According to r2SCAN meta-GGA, OsGa3 [P42/mnm, #136] (under an applied pressure of 9 GPa) has a volume of 16.8 Å³/atom.

At the DFT (PBEsol) level, YAl [Cmcm, #63] shows a volume of 23.9 Å³/atom.

According to r2SCAN meta-GGA, V2MoCr [Cmmm, #65] has a volume of 13.2 Å³/atom.

According to DFT (PBEsol), Ta2Mo3VC3 [P3m1, #156] has a volume of 12.5 Å³/atom.

According to DFT (PBEsol), Au2AgAl [P4/mmm, #123] has a volume of 16.3 Å³/atom.

According to SevenNet-0+D3(BJ) (machine-learned potential), BiSbV2O8 [P2, #3] has a volume of 15.4 Å³/atom.

At the MACE-MPA-0 (machine-learned potential) level, V6ZnAu [Pm-3, #200] shows a volume of 14.0 Å³/atom.

At the HSE06 hybrid DFT level, cobalt distannide (CoSn2) [Fm-3m, #225] (biaxially strained by +1% in the (001) plane) shows a volume of 19.2 Å³/atom. When unstrained CoSn2 (I4/mcm) is measured, the volume is 18.42 Å³/atom (diffraction).

According to HSE06 hybrid DFT, NaAgLiSb [P63mc, #186] has a volume of 22.1 Å³/atom.

According to r2SCAN meta-GGA, Ga2AlInAs3Sb [Cm, #8] (biaxially strained by +2% in the (100) plane) has a volume of 26.4 Å³/atom.

According to DFT (PBEsol), SrMg2Pb2 [I4/mmm] has a volume of 30.0 Å³/atom.

According to MACE-MPA-0 (machine-learned potential), CsNa2Bi [Pmmn] (-1% uniaxial strain along [010]) has a volume of 41.4 Å³/atom.

At the CAM-B3LYP+SOC level, MgZn3S2Se2 [R3m] shows a volume of 22.2 Å³/atom.

At the HSE06 hybrid DFT level, ScAlGa [Cmcm, #63] shows a volume of 18.3 Å³/atom.

According to DFT-LDA, SnWS4 [R3m, #160] has a volume of 19.0 Å³/atom.

According to SCAN+rVV10, BaBeAsH [P3m1, #156] has a volume of 18.3 Å³/atom.

At the PBEsol+D3(BJ) level, MgIn2SnAs4 [I-42m, #121] (under an applied pressure of 2 GPa) shows a volume of 26.1 Å³/atom.

At the DFT (PBEsol) level, In2Al3N2Sb3 [R3m, #160] shows a volume of 22.7 Å³/atom.

At the DFT-LDA level, Cu3Ga [Fm-3m, #225] shows a volume of 11.6 Å³/atom.

At the N12 level, Mn2Ge2STe3 [R3m, #160] (remark: not the ground state) shows a volume of 21.3 Å³/atom.

At the rigid-ion Morse (force field) level, gahnite (zinc aluminate) (-1.5% [110] uniaxial strain) shows a volume of 9.3 Å³/atom. As measured, unstrained ZnAl2O4 (Fd-3m) has a volume of 9.44 Å³/atom (diffraction).

According to r2SCAN meta-GGA, zircon-type LuVO4 [I41/amd] has a volume of 12.7 Å³/atom. Experiment gives it a volume of 12.80 Å³/atom (298 K, diffraction).

According to r²SCANh, InBiS2 [R-3m, #166] has a volume of 26.3 Å³/atom.

At the DFT (PBEsol) level, Li2TlAsTe4 [I-42m, #121] shows a volume of 29.2 Å³/atom.